Calculated properties

Cr2Pd2AgAu3 (Fmmm, #69) by r²SCAN → magnetic moment 1.07 μB per atom
BaCoC2O6 (R-3m, #166), magnetic moments reversed on every other (0001) plane by HSE06 → magnetic moment 0.00 μB per atom
IrCoAl2 (P4/mmm, #123), ε_biax = +3% in the (001) plane, all other strains zero by r²SCAN → magnetic moment 0.11 μB per atom
ErSb2O4Cl (P4/mmm, #123) by BLYP+U → magnetic moment 0.37 μB per atom
Mn5Fe6Si (Immm, #71) by r²SCAN → magnetic moment 1.88 μB per atom
Co4Pt5Cu (P4/mmm, #123), (001) plane strained biaxially by +2% by GGA-PBEsol → magnetic moment 0.95 μB per atom
Co2Ir2CuRu2 (Pm, #6), same cell size and shape as Co2Ni2CuRu2 by r²SCAN → magnetic moment 0.58 μB per atom
Cr2Te2ClI (Pmm2, #25) by optB88-vdW → magnetic moment 1.02 μB per atom
VFeAs2 (Pmc21, #26), magnetic configuration: parallel by HSE06 → magnetic moment 0.21 μB per atom
MgMn2SSe2 (Imm2, #44) by HSE06 (remark: not the ground state) → magnetic moment 1.67 μB per atom
ReNiSn (P-43m, #215), at p = 20 GPa by r²SCAN → magnetic moment 0.15 μB per atom
manganese monogermanide (MnGe) (P6/mmm, #191), magnetic ordering: ferromagnetic by HSE12s → magnetic moment 2.03 μB per atom; vs experiment: MnGe (cubic B20 (FeSi type), P213): saturation moment per atom 1 μB (ceramic, high-field magnetisation)